| Compound | Symmetry | System | Theory | Remark | Result | measured |
|---|---|---|---|---|---|---|
| CuAu-type NiPt | - | antiferromagnetic order between adjacent (001) planes | PBEsol | - | density of states within about 0.4 eV of the Fermi level 1.726 states/eV per atom; largest spin moment on one atom 0.000 μB; energy relative to the ferromagnetic start 18.12 meV per Ni atom | Ni0.5Pt0.5 (alloy, Fm-3m): ordered moment = 0.28 μB (for Ni, magnetic diffuse neutron scattering) |
| yttrium indium nitride (Y3InN4) | Pm-3m | cell parameters taken from Sc3InN4 | r²SCAN | - | shear modulus (Hill average) 177.2 GPa; Young's modulus (Hill average) 456.6 GPa; elastic constant C11 734.2 GPa; elastic constant C12 172.9 GPa; elastic constant C44 129.1 GPa | - |
| hafnium zirconium titanium oxide (HfZrTiO6) | P3m1 | - | PBE | - | electron effective mass 1.95 m_e | - |
| B2S2Te | I41md | -3.6% uniaxial strain along [110] | revPBE | - | theoretical smallest direct gap 1.632 eV | - |
| SiGe | Pm | - | PBEsol | - | shortest distance from Si to another atom 2.355 Å | - |
| vanadium nitride (VN) | P6_3/mmc | - | GFN1-xTB (tight binding) | - | volume 7.8 Å³/atom | VN (Fm-3m): volume = 8.82 Å³/atom (293 K, diffraction) |
| hafnium titanium oxide (HfTi3O8) | C222 | - | r2SCAN+D3(BJ)-ATM | doubtful | hole mass (harmonic mean over directions) 2.394 m_e | - |
| vanadium gallium oxide (V3GaO6) | R3 | - | PBE | - | formation energy -1.94 eV/atom | - |
| yttrium indium aluminum nitride (YInAl2N4) | P4/mmm | - | PBE | doubtful | hole mass (harmonic mean over directions) 0.721 m_e | - |
| MoSeTe | P-3m1 | -3.6% (0001) biaxial strain | PBE+D3(BJ) | - | strain normal to the (0001) plane 1.635 % | - |
| Ba6SiGeO10 | I-42m | - | GLLB-SC | doubtful | hole mass (harmonic mean over directions) 1.297 m_e | - |
| zincblende AgBr | - | +1.5% (001) biaxial strain | HSE06@PBE | - | theoretical smallest direct gap 2.384 eV | unstrained AgBr (phase not stated): smallest direct gap = 4.44 eV (4.2 K, exciton peak plus binding energy, optical absorption) |